First-principles data

formula  space group  system  theory  result  lab value
Pd6Au3H  Pmmn  (201) surface  r2SCAN meta-GGA  γ$_{surf}$ 1.36 J m-2  -
SnMoO4  P213  -  r²SCAN+U+rVV10  bulk modulus 28 GPa  -
Hf3C2As2  P-3m1  -  r2SCAN meta-GGA  atomic volume 15.7 Å³ per atom  -
NaSn$_{6}$Ge$_{24}$WTe$_{32}$  No. 160  -  r²SCAN+rVV10  atomic volume 28.2 Å³ per atom  -
RuAsSe  P21/c  neutral As vacancy  r²SCAN+rVV10  change in net magnetic moment per vacancy 0.00 μB  -
Nb4WReB4  P4/m  (110) surface  r2SCAN meta-GGA  γ$_{surf}$ 3.53 J m-2  -
HfFeSn  F-43m  (111) surface  r2SCAN meta-GGA  γ$_{surf}$ 1.58 J m-2  -
Li2Sn2TeSe2  R-3m  -  r²SCAN+rVV10  atomic volume 24.9 Å³ per atom  -
Ba2Sc2GeO3  P4/nmm  (001) surface  r2SCAN meta-GGA  γ$_{surf}$ 0.63 J m-2  -
Be$_{3}$Zn$_{2}$MgS$_{6}$  No. 7  -  r2SCAN meta-GGA  atomic volume 17.3 Å³ per atom  -
AlPt$_{2}$  No. 62  -  r2SCAN meta-GGA  ΔE$_{f}$ -0.90 eV/atom  AlPt2 (Pmma): formation enthalpy -264 kJ/mol (quoted from the de Boer 1988 and Pretorius 1991 compilations)
lanthanum sulfide iodide (LaSI)  No. 61  -  HSE06 hybrid DFT  computed energy gap 3.16 eV  -
In$_{2}$Hg$_{3}$As$_{4}$Se$_{12}$  No. 112  -  r²SCAN+rVV10  atomic volume 30.9 Å³ per atom  -
Ag$_{5}$LiBr$_{6}$  No. 156  -  HSE06 hybrid DFT  computed E$_{g}$ (direct) 2.29 eV  -
chalcopyrite lithium gallium telluride(110) surface  No. 122  -  r²SCAN+rVV10  ionisation energy 5.81 eV  -
VMgLiO$_{4}$  No. 63  -  r²SCAN+rVV10  density 3.27 g/cm^3; ΔE vs. competing phases -5 meV per atom; crystal binding energy relative to isolated atoms 5.59 eV/atom  -
Re$_{2}$VN$_{2}$(10$\bar{1}$2) surface  No. 194  -  r2SCAN meta-GGA  γ$_{surf}$ 3.05 J m-2  -
orthorhombic ZnGeN2  Pna21  -  HSE06 hybrid DFT  net magnetic moment μ 0.00 Bohr magnetons per atom  -
inverse spinel copper(II) gallate  No. 74  -  HSE06 hybrid DFT  atomic volume 10.2 Å³ per atom  -
Zr$_{2}$In$_{2}$AgRbF$_{16}$(1$\bar{2}$0) surface  No. 2  -  r2SCAN meta-GGA  γ$_{surf}$ 0.41 J m-2  -
rhombohedral AlBiO$_{3}$  -  -  r²SCANh  net magnetic moment μ 0.00 Bohr magnetons per atom  -
MoWMg$_{2}$N$_{4}$  No. 187  -  r2SCAN meta-GGA  density 8.26 g/cm^3; ΔE vs. competing phases 0 meV per atom; crystal binding energy relative to isolated atoms 5.59 eV/atom  -
Ta$_{2}$AgF$_{12}$  No. 2  -  HSE06 hybrid DFT  computed E$_{g}$ (direct) 3.19 eV  -
V$_{3}$CrO$_{9}$  No. 194  -  r2SCAN meta-GGA  net magnetic moment μ 0.00 Bohr magnetons per atom  -